PET-OMat-S (machine-learned potential) gives zinc-blende ZnSe an atomic volume of 23.6 A^3/atom. Experimentally, it has a volume of 22.76 Å³/atom (diffraction).
MEAM (force field) gives Co6Pd [C2/m, monoclinic] (+2.4% (001) biaxial strain) an atomic volume of 12.1 A^3/atom.
LDA predicts that ScSbSe2Te [R3m, rhombohedral] has an atomic volume of 25.9 A^3/atom.
PBE predicts that sodium metaniobate [Amm2, orthorhombic] has an atomic volume of 12.7 A^3/atom. In the lab, NaNbO3 (Pbcm) shows a volume of 11.89 Å³/atom (diffraction).
PET-OMAD-S (machine-learned potential) predicts that B2 ScIr has an atomic volume of 16.2 A^3/atom. Measurements on ScIr (Pm-3m) find a volume of 16.48 Å³/atom (diffraction).
PBE gives ordered Sn0.5Si0.5O2 [I41/a, tetragonal] an atomic volume of 10.1 A^3/atom.
PBE gives AuCuIn [Cmcm, orthorhombic] (+2% (001) biaxial strain) an atomic volume of 18.0 A^3/atom.
r2SCAN+D3(BJ) predicts that antifluorite dilithium telluride [Fm-3m, cubic] has an atomic volume of 22.5 A^3/atom. When Li2Te (Fm-3m) is measured, the volume is 22.93 Å³/atom (diffraction).
PBE gives perovskite yttrium orthochromite (remark: not the ground state) an atomic volume of 11.1 A^3/atom.
PBEsol predicts that ordered Mg0.375Zn0.625O [P3m1, trigonal] has an atomic volume of 11.8 A^3/atom.
GFN1-xTB (tight binding) predicts that PbBi6Te10 [R-3m, rhombohedral] (-1.5% (0001) biaxial strain) has an atomic volume of 30.2 A^3/atom. Experimentally, unstrained PbBi6Te10 (R-3m) has a volume of 33.75 Å³/atom (diffraction).
PET-OMAD-S (machine-learned potential) gives TiRuNi2Si8 [Cmmm, orthorhombic] (external pressure of 8 GPa) an atomic volume of 13.4 A^3/atom.